DFT results

SrLaAuS$_3$ (Cmcm)
functional: r²SCAN
average volume per atom: 24.7 Å³ per atom

LaCu$_4$ (I4/mmm)
functional: r²SCAN
average volume per atom: 16.7 Å³ per atom
expt.: LaCu4 (I-4m2): volume 16.92 Å³/atom (diffraction)